Calculated properties

* CuOTeY (space group P4/nmm): r2SCAN meta-GGA (remark: without LO-TO splitting) top optical phonon 490 cm-1
* Ti3Au (space group P4/mmm), +2% biaxial strain in the (001) plane: r2SCAN meta-GGA volume 17.1 Å³/atom; vs experimental value: unstrained Ti3Au (Pm-3m): volume = 17.83 Å³/atom (diffraction)
* Sr2CrNbO6 (space group C2/m), +3% uniaxial strain along [010]: WC (remark: not the ground state) largest spin moment on one atom 2.637 μB
* BaSrNCl (space group R3m): GLLB-SC calculated band gap 3.66 eV
* Fe3Ir (space group Pm-3n): DFT (PBEsol) (remark: without LO-TO splitting) top optical phonon 302 cm-1
* cubic RuTe2, at 3 GPa: DFT (PBEsol) bulk modulus 147 GPa
* O4TiZn2 (space group C2/m): DFT (PBEsol) volume 11.1 Å³/atom; vs experimental value: O4TiZn2 (P4322): volume = 10.81 Å³/atom (diffraction)
* LaAsO3 (space group R3m): DFT (PBEsol) (remark: without LO-TO splitting) top optical phonon 721 cm-1
* Ni2Si2V (space group P4/mbm): LAK calculated band gap 0.00 eV
* HgMgS2 (space group I-42d): PET-MAD-S 1.6 (machine-learned potential) bulk modulus 56 GPa
* SSe5W3 (space group P3m1): rVV10 volume 20.9 Å³/atom
* BaPdCuGa (space group R3m): HSE06 hybrid DFT lowest optical phonon at the zone centre (negative if imaginary) 43.48 cm⁻¹
* AlGa3P3Sb (space group Amm2), on the lattice of Ga3AlAs3Sb: r2SCAN meta-GGA calculated smallest direct gap 0.649 eV
* AlMg2NbO6 (space group I4/m): HSE06 hybrid DFT calculated smallest direct gap 5.092 eV
* CaCu2SiS4 (space group I-42m): r2SCAN+D3(BJ) calculated smallest direct gap 2.297 eV
* S2Ta (space group R-3m): optB86b-vdW density of states within about 0.2 eV of the Fermi level 0.502 states/eV per atom, mean Fermi velocity 5.204 10⁵ m/s